Calculated properties

LiBaLuTeO6 in F-43m by PBE => computed smallest direct gap 2.848 eV
MgZn2O3 in Imm2, -1.2% uniaxial strain along [001] by HSE06@PBE => computed smallest direct gap 3.288 eV [experimental value: MgZn2O3 (alloy, P63mc): band gap = 3.99 eV (film, optical transmission)]